DFT results

Within r²SCAN, CsSrCuC4 (space group Cm, monoclinic) is found to have a crystallographic density D_x of 3.20 g/cm^3, an energy relative to the most stable decomposition products of 351 meV per atom and a cohesive energy of the solid of 5.00 eV atom⁻¹.
AcZn2Ge2 (space group I4/mmm) was studied in r2SCAN+rVV10, where its atomic volume equals 20.8 A^3/atom.
Ho2TmNbO7 (space group Cm) was studied in GGA-PBE, where its atomic volume equals 13.3 A^3/atom.
Within r2SCAN+U, MgMn2O4 (space group Imma, orthorhombic) is found to have a net magnetization of 0.00 μB/atom. Experimentally, MgMn2O4 (phase not stated) has a saturation moment per atom of 0.029 μB (4.2 K, approximate).
TbRhSb (space group P63mc, hexagonal) was studied in r²SCAN (remark: 4f moments left out), where its net magnetization equals 0.00 μB/atom.
K5Mo11O31 (space group Pm, monoclinic) was studied in r2SCAN+U, where its crystallographic density D_x equals 4.85 g/cm^3 and its density of states at the Fermi level equals 0.09 per eV per atom.
Cs2Au2Sb (space group P-3m1, trigonal) was studied in HSE06 with spin-orbit coupling, where its calculated band gap equals 1.75 eV.
Within HSE, KCuF4 (space group Cmcm, orthorhombic) is found to have a crystallographic density D_x of 3.36 g/cm^3.
LiAuSe (space group Cmme) was studied in r2SCAN+rVV10, where its atomic volume equals 21.2 A^3/atom.
Rb3MoOCl4 (space group P4/mmm) was studied in r2SCAN+rVV10, where its atomic volume equals 23.8 A^3/atom.
Within r2SCAN+U linear response, Monte Carlo, PmNiO3 (space group Pnma, orthorhombic) (transition: Curie) is found to have a Curie temperature from linear-response exchange parameters of 499 K.
Within r2SCAN+D4, C3PN3 (space group R3m, rhombohedral) is found to have a crystallographic density D_x of 1.72 g/cm^3 and an energy relative to the most stable decomposition products of 833 meV per atom.
Within r²SCAN, Eu2H2O (space group P-3m1) is found to have a highest magnetic moment on any atom of 6.53 Bohr magnetons, a μ_0M of 2.22 T, an absolute value of the spin polarization at E_F of 100 % and an E(lowest non-FM order) − E(FM) of 33 meV per magnetic atom.
Within r²SCAN, Sr2NiSbO6 (space group I4/m, tetragonal) is found to have a crystallographic density D_x of 6.21 g/cm^3, an energy relative to the most stable decomposition products of 38 meV per atom and a cohesive energy of the solid of 4.94 eV atom⁻¹.
Na2VF4 (space group Pbam, orthorhombic) was studied in a test of r2SCAN+U's magnetic order (no splitting calculated), where its mean altermagnetic spin-splitting energy calculated with the HSE06 hybrid functional equals 0.000 eV.
Cu4SnS5 (space group I-4, tetragonal) was studied in GGA-PBEsol, where its atomic volume equals 18.3 A^3/atom.
Zn2TaN3 (space group Cmc21, orthorhombic) was studied in GGA-PBE, where its calculated band gap equals 2.33 eV. Measurements on Zn2TaN3 (alloy, P63mc) find a band gap of 2.4 eV (film, UV-Vis absorption).
RbRu2P2 (space group I4/mmm, tetragonal) was studied in r2SCAN+rVV10, where its atomic volume equals 20.9 A^3/atom.
LaTaO4 (space group C2/c, monoclinic) was studied in HSE, where its atomic volume equals 13.8 A^3/atom. In the lab, LaTaO4 (Cmc21) shows a volume of 13.63 Å³/atom (diffraction).
Within r²SCAN, LaPtCu4 (space group F-43m, cubic) is found to have a crystallographic density D_x of 10.64 g/cm^3, an energy relative to the most stable decomposition products of 112 meV per atom, a cohesive energy of the solid of 4.51 eV atom⁻¹ and a density of states at the Fermi level of 0.60 per eV per atom.
Within r2SCANh, LiCuBeS2 (space group P3m1, trigonal) is found to have a heat of formation of -0.92 eV atom⁻¹.
Within GGA-PBE, Hf(TeO3)2 (space group P21/c, monoclinic) is found to have a calculated smallest direct band-gap energy E_g,dir of 4.07 eV.
GdNi2As2 (space group I4/mmm, tetragonal) was studied in r²SCAN, where its heat of formation equals -0.82 eV atom⁻¹.
Zr2SnS6 (space group P-3m1, trigonal) was studied in r2SCAN+rVV10, where its atomic volume equals 22.9 A^3/atom.
LiIrSn4 (space group I4/mcm, tetragonal) was studied in GGA-PBE, where its crystallographic density D_x equals 8.70 g/cm^3, its energy relative to the most stable decomposition products equals -41 meV per atom, its cohesive energy of the solid equals 3.90 eV atom⁻¹ and its density of states at the Fermi level equals 0.24 per eV per atom.
Within DD-RSH-CAM with spin-orbit coupling, CsPF6 (space group R-3, rhombohedral) is found to have a calculated DD-RSH-CAM minimum direct gap minus fundamental gap of 0.17 eV.
CuNiS6 (space group P21212, orthorhombic) was studied in r2SCAN+rVV10, where its heat of formation equals -0.19 eV atom⁻¹.
GdRhIn (space group P-62m, hexagonal) was studied in GGA-PBE, where its crystallographic density D_x equals 9.48 g/cm^3, its energy relative to the most stable decomposition products equals -52 meV per atom, its cohesive energy of the solid equals 4.64 eV atom⁻¹ and its density of states at the Fermi level equals 0.73 per eV per atom.
W2N3 (space group I4/mmm, tetragonal) was studied in GGA-PBE, where its G equals 133 GPa and its Young's modulus E equals 347 GPa.
NiMn2TeO6 (space group R3, rhombohedral) was studied in r2SCAN+U, where its calculated smallest direct band-gap energy E_g,dir equals 1.81 eV.
Within r2SCAN+rVV10, CaTh2I6 (space group C2/m, monoclinic) is found to have an atomic volume of 38.5 A^3/atom.
SrRh3B2 (space group P6/mmm, hexagonal) was studied in r²SCAN, where its heat of formation equals -0.61 eV atom⁻¹.